Au4 Cu2 Pd3 Sb3 in P3m1 by MACE-MPA-0 (machine-learned potential) -> volume 21.1 Å³ per atom
Ag2 Nb3 S6 Te1 in Amm2, biaxial ε∥ = +1.5%, (001) plane by PBEsol -> volume 19.3 Å³ per atom
As1 Ga3 P2 in Imm2 by PBEsol -> shear modulus (Hill average) 49.68 GPa, Young's modulus (Hill average) 123.3 GPa, Poisson's ratio (Hill average) 0.241, Vickers hardness (empirical estimate) 7.502 GPa, longitudinal speed of sound in a polycrystal 5.641 km/s
Pb₂ZrTiO₆ (PZT 50/50) in Pmm2 by r2SCAN (remark: doubtful: it includes the strain energy of another functional's geometry) -> energy of formation -2.66 eV per atom
BP in Fm-3m by PBE (remark: doubtful: it includes the strain energy of another functional's geometry) -> energy of formation 0.64 eV per atom [measured: BP (phase not stated): formation enthalpy -27.6 kcal/mol (298 K, crystalline, fluorine bomb calorimetry)]
Fe2 Ni2 Pt1 in Cm by MACE-MPA-0 (machine-learned potential) -> lowest optical phonon at the zone centre (negative if imaginary) 103.5 cm⁻¹
Mo1 Nb2 S8 W1 in Cm, uniaxially strained by -3% along [001] by PBE+D3(BJ) -> energy relative to the unstrained cell 10.54 meV/atom, uniaxial stress, positive in tension -6.160 GPa
Mn1 Ni2 in P3̄m1 by LDA -> density 9.539 g/cm³, mean distance to the nearest neighbour 2.405 Å, lattice constant a 2.413 Å, lattice constant c 5.951 Å, mean distance from the Ni site to its 12 nearest neighbours 2.423 Å
Sn2Zn3O5 in R3m by PBE -> density 5.709 g/cm³, mean distance to the nearest neighbour 2.063 Å, lattice constant a 3.334 Å, lattice constant c 46.55 Å, mean distance from the Sn site to its 4 nearest neighbours 2.369 Å
Al3 O6 Sc1 in Pm by LDA -> calculated band gap 3.22 eV
Cu2S in P43212, -0.5% uniaxial strain along [110] by r2SCAN -> mean electron mass 0.28 electron masses
CaCu5-type LaCo₅ by PBEsol -> volume 13.9 Å³ per atom [measured: volume 14.96 Å³/atom (diffraction)]
ordered Ge₀.₅Si₀.₅O₂ in P4̄2₁m by r2SCANh -> calculated band gap 4.37 eV
Ga2 Ge1 Sn1 Ti2 in P4mm, uniaxially strained by -1% along [110] by PBEsol -> lattice constant a 4.016 Å, lattice constant c 6.500 Å, density 6.757 g/cm³, mean distance to the nearest neighbour 2.648 Å, shortest distance from Ti to its first shell of neighbours 2.727 Å, longest distance from Ti to its first shell of neighbours 2.871 Å
C1 O1 Pb1 Sn1 in P3m1 by SevenNet-l3i5 (machine-learned potential) (remark: doubtful: it includes the strain energy of another functional's geometry) -> energy of formation -0.01 eV per atom
Mo1 Re1 S8 W2 in Pmm2 by PBE+D3(BJ) -> volume 17.2 Å³ per atom
BiNiO₃ (bismuth nickelate) in R3c, biaxial ε∥ = +1.6%, (0001) plane by r2SCAN -> calculated band gap 0.00 eV [measured: unstrained BiNiO3 (triclinic distorted perovskite, P-1): band gap 1.1 eV (powder, soft X-ray emission and absorption)]
Au4In in P-6m2 by r2SCAN -> density of states within about 0.2 eV of the Fermi level 0.270 states/eV per atom
CdSnO₃ (cadmium metastannate) in C2/m, biaxial ε∥ = +2%, (001) plane by LDA -> longest distance from O to its first shell of neighbours 2.224 Å, strain normal to the (001) plane -2.516 %
Si2N2O in Cmc21 by PET-OMat-S (machine-learned potential) -> volume 12.2 Å³ per atom [measured: volume 11.76 Å³/atom (diffraction)]
N3 Nb2 Ta1 in C2/m, pressurized to 2.5 GPa by PBE -> longest distance from N to its first shell of neighbours 2.284 Å, change in volume -0.793 %
tetragonal stannous oxide by LDA -> calculated band gap 0.19 eV [measured: band gap 0.7 eV (indirect, optical absorption)]
Ca1 O6 Ru2 Sr1 in I4̄2m, +3% biaxial strain parallel to (001), zero out-of-plane strain by SevenNet-l3i5 (machine-learned potential) -> energy relative to the unstrained cell 22.02 meV/atom, mean in-plane stress, positive in tension 9.402 GPa
ScP (scandium phosphide) in Fm3̄m, using the PrP cell parameters by PBE -> mean distance to the nearest neighbour 2.929 Å, mean distance from the Sc site to its 6 nearest neighbours 2.929 Å
corundum-type indium(III) oxide in R3̄c, uniaxially strained by +3% along [0001], zero transverse strain by PET-OMat-S (machine-learned potential) -> energy relative to the unstrained cell 7.014 meV/atom, uniaxial stress, positive in tension 5.577 GPa
PbS (lead(II) sulfide), 2D form by PW91 -> ionization potential 4.51 eV
Cl1 Ge1 Sb1 in P3m1 by PBE -> energy of formation -0.09 eV per atom
BaSrIrO4 in I4mm by r2SCAN -> density of states within about 0.2 eV of the Fermi level 0.526 states/eV per atom
rhombohedral AgBiSe2 in R-3m by PBEsol -> volume 23.8 Å³ per atom [measured: volume 24.77 Å³/atom (diffraction)]
Ga1 Se1 Te1 Tl1 in C2 by MACE-MPA-0 (machine-learned potential) -> lowest optical phonon at the zone centre (negative if imaginary) 15.92 cm⁻¹
ZrCl₄ (zirconium(IV) chloride) in P2/c by HSE06@PBE -> calculated band gap 5.17 eV
CdGePSb in R3m by PBEsol -> volume 26.8 Å³ per atom